First-principles data

At the HSE06@PBE level, the (001) surface of ZnSeO4 [P2/c] (7.2 Å film) (remark: doubtful: the cells may differ in a second way, such as a distortion that only some of them made, so their differences needn't come from the stated change) shows a theoretical energy band gap of 3.9 eV.
At the r2SCANh level, Cd6SeS5 [Cm] shows a theoretical energy band gap of 2.0 eV.
At the HSE level, the Sn3SSe2(10-10) surface [P-3m1] (10.8 Å film) shows a theoretical energy band gap of 0.5 eV.
At the GGA-PBE level, the ordered Cd0.25Hg0.25Zn0.5S(0 1 0) surface [Cm] (3.9 Å film) shows a theoretical energy band gap of 2.8 eV.
According to r²SCAN, the CoAuTl2Al2(11-20) surface [R-3m] (8.4 Å film) has a theoretical energy band gap of 0.0 eV.
At the PBE0@PBE level, a (110) film of KCl (about 11 Å thick) shows a theoretical energy band gap of 6.3 eV.
At the GGA-PBEsol level, the SrLa(11-20) surface [P-6m2] (7.7 Å film) shows a theoretical energy band gap of 0.0 eV.
According to GGA-PBE, the (110) surface of zinc-blende AlP [F-43m] (11.6 Å film) has a theoretical energy band gap of 1.3 eV. When bulk AlP (zincblende, F-43m) is measured, the band gap is 2.41 eV (298 K, indirect).
At the GGA-PBEsol level, the (010) surface of In4P2AsSb [Cm] (10.7 Å film) shows a theoretical energy band gap of 0.8 eV.
According to GGA-PBEsol, a film with its surfaces parallel to the (100) planes of IrO2 (about 11 Å thick, with S for the outermost O) has a theoretical energy band gap of 0.0 eV.
At the DFT-LDA level, BaPbZr2O6 [P4/mmm] shows a theoretical energy band gap of 3.4 eV.
At the GGA-PBEsol level, the FeCoB2(1 0 0) surface [Pmn2_1] (7.5 Å film) shows a theoretical energy band gap of 0.0 eV.
At the GGA-PBEsol level, the β-AuSe(0 1 0) surface [C2/m] (3.8 Å film) shows a theoretical energy band gap of 0.0 eV. In experiments on bulk AuSe (β, C2/m), the band gap is 0.7 eV (bulk).
According to HSE, an ultrathin sheet of orthorhombic GeS [Pnma] (4 layers) has a theoretical energy band gap of 2.1 eV. In the lab, GeS (Pnma) shows a band gap of 1.6 eV (nanostructure, 60 layers, absorption edge).
At the PW91 level, the TiPdSi2(0 1 0) surface [Pmn2_1] (11.8 Å film) shows a theoretical energy band gap of 0.0 eV.
At the r²SCAN level, the Th2Al(1 0 1) surface [I4/mcm] (6.7 Å film) shows a theoretical energy band gap of 0.0 eV. In experiments on bulk Th2Al (C16 (Al2Cu type), I4/mcm), the band gap is 0 eV (a metal, no gap).
According to HSE06@PBE, Bi3SbTe6 [Pm] has a theoretical energy band gap of 0.5 eV.
At the r2SCAN+rVV10 level, an ultrathin sheet of MnS2 [P-1] (1 layer) shows a theoretical energy band gap of 0.8 eV. As measured, bulk MnS2 (Pa-3) has a band gap of 2.0 eV (approximate value quoted from Zhou et al.).
At the optB86b-vdW level, ordered Ge0.5Si0.5O2 [C222_1] shows a theoretical energy band gap of 4.2 eV.
According to GGA-PBE, ordered HfNCl0.5Br0.5 [R3m] has a theoretical energy band gap of 2.0 eV.
At the GGA-PBE level, La2Ni5Cu5 [Amm2] shows a theoretical energy band gap of 0.0 eV.
According to DFT-LDA, CsRbNaScF6 [F-43m] has a theoretical energy band gap of 7.2 eV.
At the DFT-LDA level, a (11-20) film of YB2 (about 10 Å thick, with Al for the outermost Y) shows a theoretical energy band gap of 0.0 eV.
At the HSE06@PBE level, the (010) surface of GeSiN2O [Cc] (8.5 Å film) shows a theoretical energy band gap of 3.8 eV.
At the HSE level, PbSc2SnO6 [R3] shows a theoretical energy band gap of 3.5 eV.
At the r2SCAN+rVV10 level, an ultrathin sheet of TiSn2S6 [C2/m] (1 layer) shows a theoretical energy band gap of 0.9 eV.
According to r2SCAN+rVV10, In2SeS [R3m] has a theoretical energy band gap of 0.9 eV.
According to GGA-PBE, ordered SrZr0.5Ti0.5O3 [I4/m] has a theoretical energy band gap of 2.7 eV.
At the r²SCAN level, WP [I4_1md] shows a theoretical energy band gap of 0.0 eV. When WP (B31, Pnma) is measured, the band gap is 0 eV (a metal, no gap).
At the HSE level, an ultrathin sheet of SnO [Pnma] (4 layers) shows a theoretical energy band gap of 2.5 eV. In experiments on SnO (P4/nmm), the optical gap is 4.2 eV (nanostructure, 1 layer, electron energy-loss onset).
At the rev-vdW-DF2 level, the ordered Si1.5Sn0.5C(11-20) surface [P3m1] (7.0 Å film) shows a theoretical energy band gap of 0.0 eV.
According to GGA-PBEsol, the rock-salt LaP(0 0 1) surface (9.1 Å film) has a theoretical energy band gap of 0.0 eV.